Computed values

stannite Ag2CdSnSe4, under biaxial strain of +3% in the (110) plane by DFT (r2SCAN) → lattice constant a 6.014 Å, lattice constant c 12.80 Å, density 5.482 g/cm³, mean distance to the nearest neighbour 2.616 Å, shortest distance from Cd to its first shell of neighbours 2.680 Å, longest distance from Cd to its first shell of neighbours 2.726 Å; vs lab value: unstrained Ag2CdSnSe4 (orthorhombic, Cmc21): density = 5.821 g/cm³ (calculated from X-ray cell)
Cu2Se (P43212) by PET-OMat-S (machine-learned potential) → volume 16.6 Å³/atom; vs lab value: Cu2Se (F-43m): volume = 16.60 Å³/atom (diffraction)
Cu2CdGeTe4 (I-42m), at 1 gigapascals by hybrid DFT (HSE06) → calculated smallest direct gap 0.806 eV
AlLa (Pm-3m), on the lattice of MgLa by DFT (LDA) → density of states within about 0.2 eV of the Fermi level 0.441 states/eV per atom, mean Fermi velocity 4.363 10⁵ m/s
Nb6IrSn (Pm-3) by optB88-vdW → energy of formation -0.23 eV/atom
Ta2Co (I4/mcm), -3% biaxial strain in the (001) plane, other dimensions held by DFT (r2SCAN) → calculated band gap 0.00 eV; vs lab value: unstrained Ta2Co (C16, I4/mcm): band gap = 0 eV (a metal, no gap)
FeNbO4 (F222) by r²SCAN+rVV10 → largest spin moment on one atom 3.939 μB
TaAs2 (P-1) by DFT (r2SCAN) → shear modulus (Hill average) 104.6 GPa, Young's modulus (Hill average) 252.7 GPa, Poisson's ratio (Hill average) 0.208, longitudinal speed of sound in a polycrystal 5.292 km/s, transverse speed of sound in a polycrystal 3.215 km/s, elastic Debye temperature 402.9 K
SrPbS2 (P4/mmm) by MS1 → hole mass (harmonic mean over directions) 0.157 m_e
Ga2Al3P4As (Imm2), under biaxial strain of -2.4% in the (010) plane by SevenNet-0 (machine-learned potential) → volume 20.8 Å³/atom
Cd2Sn2AsBiSb2 (C2) by DFT-PBEsol → shear modulus (Hill average) 17.52 GPa, Young's modulus (Hill average) 46.21 GPa, Poisson's ratio (Hill average) 0.319, longitudinal speed of sound in a polycrystal 3.265 km/s, transverse speed of sound in a polycrystal 1.684 km/s, elastic Debye temperature 174.6 K
Ba4S3O (C2/m) by DFT-PBEsol → lowest optical phonon at the zone centre (negative if imaginary) -39.61 cm⁻¹, mean electronic relative permittivity 5.183, long-wavelength refractive index (mean over directions) 2.277
BaTiP2S8 (P-3), (0001) biaxial strain, ε∥ = +4.5%, ε⊥ = 0 by hybrid DFT (HSE06) → calculated band gap 1.55 eV
WMo3SSe7 (P3m1), at 1.5 gigapascals by rVV10 → lowest optical phonon at the zone centre (negative if imaginary) 19.26 cm⁻¹
Hg3S2Te (P3m1) by PBEsol+D3(BJ) → volume 27.6 Å³/atom
VPdNi (P-6m2) by hybrid DFT (HSE06) → energy of formation -0.14 eV/atom
ScAl2GaN4 (Pmm2) by DFT (r2SCAN) → calculated smallest direct gap 3.122 eV
K2Be2PAs (P-6m2) by DFT (r2SCAN) (remark: without LO-TO splitting) → top optical phonon 581 cm-1
TaNbCu3Ti3 (P4mm) by hybrid DFT (HSE06) → calculated band gap 0.00 eV
HgB2C8N8 (P-3m1) by HISS → calculated band gap 7.25 eV
Ca2Zn3CdSe2Te4 (C2) by DD-r²SCANH → calculated band gap 2.28 eV
PtCdAgZn (P4mm) by DFT-PBEsol → bulk modulus 114 GPa
ZnCd2S2Se (P1) by hybrid DFT (HSE06) → calculated band gap 1.40 eV
NaGeAs (P63mc) by PET-OMAD-S (machine-learned potential) → lowest optical phonon at the zone centre (negative if imaginary) 40.40 cm⁻¹
RhAgCu4 (P4/mmm) by DFT-PBEsol → resistivity times mean free path, ρλ (in the basal plane) 7.363 10⁻¹⁶ Ω m², resistivity times mean free path, ρλ (along c) 14.01 10⁻¹⁶ Ω m², Poisson's ratio (Hill average) 0.374, longitudinal speed of sound in a polycrystal 4.775 km/s, transverse speed of sound in a polycrystal 2.141 km/s, elastic Debye temperature 308.6 K
Zr4N (Pm-3m) by DFT (r2SCAN) → Poisson's ratio (Hill average) 0.274, longitudinal speed of sound in a polycrystal 5.950 km/s, transverse speed of sound in a polycrystal 3.320 km/s, elastic Debye temperature 412.4 K
Ca4TeSe3 (Pm-3m) by hybrid DFT (HSE06) → calculated band gap 2.79 eV
NiTe (R-3m), uniaxial [1-100] strain of +2% by HSE06+D3(BJ) → lowest optical phonon at the zone centre (negative if imaginary) 90.62 cm⁻¹
Hf2Zr4Ga3O3 (P1) by hybrid DFT (HSE06) → density of states within about 0.4 eV of the Fermi level 0.516 states/eV per atom, energy of mixing from Hf2GaO and Zr2GaO in the R3m structure -2.132 meV/atom
HfZrZnIn (I4/mmm), at 15 gigapascals by rVV10 → density of states within about 0.2 eV of the Fermi level 0.737 states/eV per atom
Mg2Rh3In (Cmmm), uniaxial [100] strain of -1.5% by DFT-PBEsol → lowest optical phonon at the zone centre (negative if imaginary) 84.69 cm⁻¹
WRu2 (P-1) by DFT-PBEsol → volume 14.3 Å³/atom